We ran PBE on InGaAs2 (space group P3m1) (-1% biaxial strain in the (10-10) plane) and found that its lowest zone-center optical phonon frequency (negative if imaginary) is 44.10 cm-1.

When cubic cesium lead tribromide is calculated with PBE+SOC, the m_e* is 0.12 m₀.

We ran PBEsol on GaTaN2O (space group C2/m) (fixed AlTaN2O cell) and found that its directionally averaged hole effective mass (harmonic mean) is 0.729 m₀.

We ran revPBE on Ti3W3SiGe2 (space group P-62m) and found that its density of states at the Fermi level is 0.879 states/eV per atom.

When GeSi5N8 (space group Pm) (+1.6% [100] uniaxial strain) is calculated with HSE06@PBE, the calculated bandgap is 5.4 eV.

We ran r2SCAN on HfZrS2Se2 (space group P-3m1) (+2% biaxial strain in (0001), no Poisson relaxation) and found that its calculated bandgap is 0.6 eV.

When HgBe3S2Se2 (space group Pmm2) ((010)-plane biaxial strain: +1%) is calculated with PBEsol+D3(BJ), the directionally averaged hole effective mass (harmonic mean) is 0.631 m₀.

We ran PET-OMat-S+D3(BJ) (machine-learned potential) on Hf3ZrS7Se (space group Cm) (+2.4% [010] uniaxial strain) and found that its mean atomic volume is 22 Å³/atom.

We ran SevenNet-l3i5 (machine-learned potential) on Sn2Si3C2Ge3 (space group R3m) (-1.2% biaxial strain in the (0001) plane) (remark: doubtful: it relaxed to a cell whose proportions differ from the given one's by over 8%) and found that its mean atomic volume is 19 Å³/atom.

We ran PET-MAD-S 1.6 (machine-learned potential) on GaAlAsSb (space group P3m1) (+2.4% [1-100] uniaxial strain) and found that its lowest zone-center optical phonon frequency (negative if imaginary) is 55.56 cm-1.

We ran PBE on SrNi2Ge2 (space group I4/mmm) and found that its density is 6.370 g/cm3, its mean nearest-neighbour distance is 2.569 angstrom, its a-axis length is 4.199 angstrom, its c lattice constant is 10.36 angstrom and its ⟨d⟩ from the Sr site to its 16 NNs is 3.321 angstrom. Measurements on it find a = 4.16, c = 10.187 Å (ThCr2Si2-type body-centered tetragonal, X-ray powder diffraction).

We ran HSE06@PBE on a 2D sheet of GST124 and found that its calculated bandgap is 0.7 eV.

We ran LDA on Fe3CoMn3 (space group Cm) ((100)-plane biaxial strain: -0.5%) (remark: doubtful) and found that its DOS near E_F (about ±0.2 eV) is 1.502 states/eV per atom.

When BaCaRuO4 (space group I4mm) (-2% biaxial strain in the (001) plane) is calculated with AM05, the calculated bandgap is 0.0 eV.

When Cu2ZnSnO4 (space group P-3m1) (-2.4% biaxial strain in (0001), no Poisson relaxation) is calculated with MACE-MPA-0 (machine-learned potential), the strain energy E_s is 10.94 meV/atom and the avg. in-plane stress (+ = tension) is -5.542 GPa.

When Sc2InAl3N6 (space group Amm2) (-2% biaxial strain in the (001) plane) is calculated with PBE, the a-axis length is 4.304 angstrom, the b-axis lattice constant is 4.309 angstrom, the c lattice constant is 13.18 angstrom, the density is 5.026 g/cm3 and the mean nearest-neighbour distance is 2.074 angstrom.

We ran r2SCAN on CuIn (space group P4/mmm) and found that its mean atomic volume is 17 Å³/atom.

We ran PBE on Ge3Si3N8 (space group R3) (remark: doubtful) and found that its directionally averaged hole effective mass (harmonic mean) is 1.512 m₀.

When KLaHfZrO6 (space group I-4) is calculated with SCAN, the calculated direct band gap is 4.388 eV.

We ran r2SCAN on CoBC (space group P-6m2) and found that its magnetization M is 0.6 μ_B/atom.

We ran MACE-MPA-0 (machine-learned potential) on In4Ga3AlN8 (space group P3m1) ((11-20)-plane biaxial strain: -1%) and found that its mean atomic volume is 14 Å³/atom.

We ran RPBE on Pd3PtGe2Sn2 (space group Pm) and found that its density of states at the Fermi level is 0.237 states/eV per atom.

When a sheet of MoSeTe (+1.5% uniaxial strain in its plane, at right angles to a shortest lattice vector, other dimensions held) is calculated with rSCAN (remark: doubtful), the E_vac − E_CBM is 4.6 eV.

When ZrWC (space group P3m1) ((11-20)-plane biaxial strain: -1.5%) is calculated with MS2, the DOS near E_F (about ±0.2 eV) is 0.468 states/eV per atom and the ⟨v_F⟩ is 2.245 10⁵ m/s.